Computed values

| formula | symmetry | case | theory | volume [Å³/atom] | measured |
|---|---|---|---|---|---|
| Pt2Ni2GeSi3 | P4mm, No. 99 | ε_biax = -1% in the (001) plane | GGA-PBE | 13.7 | - |
| δ-NbNi3 | - | - | MACE-MPA-0 (machine-learned potential) | 12.5 | volume 12.32 Å³/atom (diffraction) |
| ZrTiS4 | P-4m2, No. 115 | at 8 GPa | r²SCAN | 18.2 | - |
| InGaAl2Sb4 | P-4m2, No. 115 | - | GGA-PBE | 31.6 | - |
| TiTaAlC | P-3m1 | - | PET-OMat-S (machine-learned potential) | 14.3 | - |
| ZrTe2 | P-3m1 | +1.5% biaxial strain in the (0001) plane | PBE+D3(BJ) | 29.0 | - |
| GaNbO4 | P-4m2 | - | GGA-PBEsol | 10.2 | GaNbO4 (C2): volume 12.59 Å³/atom (diffraction) |
| Mg2SnSiN4 | I-4, No. 82 | - | SevenNet-l3i5 (machine-learned potential) | 12.5 | - |
| In2GaAlN4 | P3m1, No. 156 | at 12 GPa | revPBE | 12.9 | - |
| GaAlO3 | R3c, No. 161 | ε_biax = -0.8% in the (0001) plane | MACE-MPA-0 (machine-learned potential) | 9.2 | - |
| NaLiTa2O6 | R3, No. 146 | -1.5% uniaxial deformation along [11-20] | GGA-PBE | 11.6 | - |
| Pd (palladium) | Fm-3m, No. 225 | - | r²SCAN | 14.9 | volume 14.75 Å³/atom (diffraction) |
| InGa2AlAs4 | R3m | -1% uniaxial strain along [0001] | GGA-PBE | 25.0 | - |
| YbTiWO6 | P4mm, No. 99 | - | SevenNet-l3i5 (machine-learned potential) | 13.1 | - |
| MgGeN2 | R-3m | +2% biaxial strain in the (0001) plane | MACE-MPA-0+D3(BJ) (machine-learned potential) | 9.9 | - |
| WMoO6 | P4mm, No. 99 | -0.8% uniaxial deformation along [100] | MACE-MPA-0 (machine-learned potential) | 14.5 | - |